First-principles data

Formula	Symmetry	System	Theory	Volume per atom [A^3/atom]	measured
Sr2Mn2OTe2F2	I4/mmm	-	r2SCAN+rVV10	20	-
aluminium oxide	R3m	biaxially strained by +1.5% in the (0001) plane	BLYP+D3(BJ)	9	unstrained Al2O3 (R-3c): volume = 8.47 Å³/atom (300 K, diffraction)